Computed values

When K₂FeGe₃Se₈ in P2₁, No. 4 is calculated with r2SCAN+D4, the spin moment of Fe is 3.32 μB. We ran vdW-DF3-opt2 on berthierite (FeSb₂S₄) and found that its spin moment of Fe is 0.00 μB. We ran vdW-DF3-opt2 on orthorhombic CuFe₂S₃ and found that its spin moment of Fe is 2.55 μB. When it is measured, the ordered moment is 3.2 μB (orthorhombic cubanite, single crystal, for Fe, neutron diffraction). When normal spinel zinc ferrite is calculated with PBEsol, the spin moment of Fe is 0.89 μB and the spin moment of O is 0.01 μB. When it is measured, the ordered moment is 3 μB (single crystal, for Fe, 6 K, single-crystal neutron diffraction). When lawrencite (ferrous chloride) is calculated with AM05 (remark: it relaxed far from the starting structure), the spin moment of Fe is 3.45 μB. As measured, it has an ordered moment of 4.4 μB (hexagonal, for Fe, neutron diffraction). When KFeO2 in Pbca is calculated with vdW-DF3-opt2, the spin moment of Fe is 3.14 μB. Measurements on it find an ordered moment of 3.91 μB (for Fe, neutron powder diffraction). When bcc iron is calculated with revPBE, the spin moment of Fe is 2.27 μB. As measured, it has an ordered moment of 2.18 μB (for Fe, net of 3d and 4s parts, neutron diffraction). When Ca2Fe2O5 in Pnma is calculated with optB88-vdW, the spin moment of Fe is 3.45 μB. Experimentally, it has an ordered moment of 4.5 μB (for Fe, 4.2 K). We ran r2SCAN on lithium iron phosphate (LiFePO₄) in Pnma, No. 62 and found that its spin moment of Fe is 3.40 μB. Experiment gives LiFePO4 (Pnma) an ordered moment of 3.93 μB (olivine, single crystal, for Fe, 10 K, single-crystal neutron diffraction). When kamiokite (Fe₂Mo₃O₈) is calculated with LAK, the spin moment of Fe is 3.71 μB and the spin moment of Mo is 0.49 μB. Experimentally, it has an ordered moment of 4.61 μB (hexagonal polar, for Fe, 1.7 K, neutron powder diffraction). When LuFe₂O₄ in R-3m, No. 166 is calculated with vdW-DF3-opt2, the spin moment of Fe is 3.32 μB. When BaFeSi₄O₁₀ in P4/ncc, No. 130 is calculated with r2SCAN+rVV10, the spin moment of Fe is 3.42 μB. We ran r2SCANh on PbFeO(BO₃) in Pnma, No. 62 and found that its spin moment of Fe is 3.94 μB. We ran revPBE on orthoferrite SmFeO₃ in Pnma, No. 62 (remark: 4f moments left out) and found that its spin moment of Fe is 3.60 μB. Measurements on SmFeO3 (Pnma) find an ordered moment of 3.692 μB (single crystal, for Fe, single-crystal neutron diffraction at 300 K). We ran r2SCAN+rVV10 on ε-iron monosilicide in P2₁3, No. 198 and found that its spin moment of Fe is 1.48 μB. When inverse Heusler Fe₂CoGa is calculated with vdW-DF2, the spin moment of Fe is 2.56 μB and the spin moment of Co is 1.17 μB.